DFT results

| formula | space group | case | functional | remark | result | observed |
|---|---|---|---|---|---|---|
| GaScN$_{2}$ | C2/m, monoclinic | (010) surface, film 4.6 angstroms in thickness | HSE12s | doubtful: the cell's symmetry or starting geometry may have kept it from a lower structure | electron affinity 3.7 eV | - |
| SrRh2B2 | Fddd | (010) surface, 9.3 Å film | r2SCAN+D3(BJ)-ATM | - | calculated band gap 0.0 eV | - |
| CoSe$_{2}$ (cobalt diselenide) | Fd$\bar{3}$m, cubic | - | PET-OMat-S (machine-learned potential) | - | volume 19 Å³/atom | CoSe2 (Pa-3): volume = 16.76 Å³/atom (diffraction) |
| AgAu$_{4}$Nb | P4/mmm, tetragonal | (110) surface, film 6.1 angstroms in thickness | r²SCAN | - | surface energy 1.3 J/m2 | - |
| BiAuPd$_{2}$ | Fm$\bar{3}$m, cubic | (110) surface, film 4.6 angstroms in thickness | r2SCAN+SOC | - | surface energy 0.8 J/m2 | - |
| Ca10Bi4O3 | I4/mmm | Cl substituting for O (6-fold site), 1 in 6 | GGA-PBEsol | - | density of states within about 0.4 eV of the Fermi level 0.505 states/eV per atom | - |
| Cu$_{3}$CoSc$_{4}$ | P4/mmm, tetragonal | (110) surface, film 11.2 angstroms in thickness | HISS | doubtful | work function 3.6 eV | - |
| LaBS3 | P21/m | (100) surface, 5.0 Å film | HSE | - | calculated band gap 2.8 eV | bulk LaBS3 (Pna21): band gap = 3.18 eV |